{"compound": "CoO6RuSr2", "space_group": "C2/m", "method": "r2SCAN+U", "net magnetic moment μ [μ_B/atom]": 0.00}
{"compound": "LiOsO2F2", "space_group": "I41md", "method": "r2SCAN meta-GGA", "net magnetic moment μ [μ_B/atom]": 0.00}
{"compound": "GeLi2Ni3", "space_group": "R-3m", "method": "r2SCAN meta-GGA", "net magnetic moment μ [μ_B/atom]": 0.00}
{"compound": "Li3NbS4", "space_group": "I-43m", "method": "DFT (PBE)", "net magnetic moment μ [μ_B/atom]": 0.00}
{"compound": "Fe2LiP2", "space_group": "I4/mmm", "method": "r2SCAN meta-GGA", "net magnetic moment μ [μ_B/atom]": 0.34}
{"compound": "AsNaRh", "space_group": "P2_1/c", "method": "DFT (PBEsol)", "net magnetic moment μ [μ_B/atom]": 0.00}
{"compound": "Cl3RbSc", "space_group": "P6_3/mmc", "method": "DFT (PBE)", "net magnetic moment μ [μ_B/atom]": 0.04}
{"compound": "lanthanum iodide (LaI3)", "space_group": "I4/m", "method": "r2SCAN meta-GGA", "net magnetic moment μ [μ_B/atom]": 0.00}
{"compound": "selenium (Se)", "space_group": "R-3", "method": "r2SCAN+rVV10", "net magnetic moment μ [μ_B/atom]": 0.00}
{"compound": "wurtzite ZnO", "space_group": "P63mc", "method": "HSE06 hybrid DFT", "net magnetic moment μ [μ_B/atom]": 0.00, "measured": "ZnO (P63mc): saturation moment per atom 0.0045 μB (298 K, defect-induced magnetism, 480 nm thick film, maximum versus thickness; bulk is diamagnetic, SQUID magnetometry)"}
{"compound": "Cl6MoNb", "space_group": "P1", "method": "r2SCAN+U+rVV10", "remark": "the magnetic order is undecided", "net magnetic moment μ [μ_B/atom]": 0.00}
{"compound": "Br6Rb2Th", "space_group": "P-3m1", "method": "r2SCAN+rVV10", "net magnetic moment μ [μ_B/atom]": 0.00}
{"compound": "CaMg2Sb2", "space_group": "P-3m1", "method": "HSE06 hybrid DFT", "net magnetic moment μ [μ_B/atom]": 0.00}
{"compound": "Ni3Co3O8", "space_group": "Pmm2", "method": "r2SCAN+U", "net magnetic moment μ [μ_B/atom]": 0.07}
{"compound": "BaBi5Ti3", "space_group": "P6/mmm", "method": "r2SCAN meta-GGA", "net magnetic moment μ [μ_B/atom]": 0.00}
{"compound": "rock-salt SrS", "space_group": "Fm-3m", "method": "r2SCAN+rVV10", "net magnetic moment μ [μ_B/atom]": 0.00}
{"compound": "MgRh2Se4", "space_group": "Fd-3m", "method": "r2SCAN meta-GGA", "net magnetic moment μ [μ_B/atom]": 0.00}
{"compound": "iron monoboride (FeB)", "space_group": "I4_1/amd", "method": "DFT (PBE)", "net magnetic moment μ [μ_B/atom]": 0.68, "measured": "FeB (Pnma): saturation moment per atom 0.549 μB (powder, magnetometry)"}
{"compound": "Mn4SnTe5", "space_group": "C222_1", "method": "r2SCAN+rVV10", "net magnetic moment μ [μ_B/atom]": 0.50}
{"compound": "BeNi2Pd2", "space_group": "I4/mmm", "method": "r2SCAN meta-GGA", "net magnetic moment μ [μ_B/atom]": 0.00}
{"compound": "Hf2PTe2", "space_group": "R-3m", "method": "HSE06+D3", "net magnetic moment μ [μ_B/atom]": 0.00}
{"compound": "CuSn3Zr5", "space_group": "P6_3/mcm", "method": "r2SCAN meta-GGA", "net magnetic moment μ [μ_B/atom]": 0.00}
{"compound": "potassium chromite (KCrO2)", "space_group": "R-3m", "method": "r2SCAN+U", "net magnetic moment μ [μ_B/atom]": 0.00}
{"compound": "Er2Pt2Sn", "space_group": "P4/mbm", "method": "DFT (PBE)", "remark": "4f moments left out", "net magnetic moment μ [μ_B/atom]": 0.00}
{"compound": "barium tellurate (BaTeO4)", "space_group": "I4_1/a", "method": "r2SCAN meta-GGA", "net magnetic moment μ [μ_B/atom]": 0.00}
{"compound": "Al6Ca2Na", "space_group": "P-3m1", "method": "r2SCAN meta-GGA", "net magnetic moment μ [μ_B/atom]": 0.00}
{"compound": "cementite-type tricobalt carbide", "method": "r2SCAN meta-GGA", "net magnetic moment μ [μ_B/atom]": 0.98}
{"compound": "CoY2Zn", "space_group": "Pmn2_1", "method": "DFT (PBE)", "net magnetic moment μ [μ_B/atom]": 0.00}
{"compound": "ordered Ga0.6Al0.4As", "space_group": "I-4m2", "method": "r2SCAN meta-GGA", "net magnetic moment μ [μ_B/atom]": 0.00}
{"compound": "CsF6LuPb", "space_group": "P-1", "method": "DFT (PBE)", "net magnetic moment μ [μ_B/atom]": 0.00}
{"compound": "NiIr5Si2", "space_group": "Fmm2", "method": "r2SCAN meta-GGA", "net magnetic moment μ [μ_B/atom]": 0.15}
{"compound": "F6MgNaY", "space_group": "P3", "method": "r2SCAN meta-GGA", "net magnetic moment μ [μ_B/atom]": 0.00}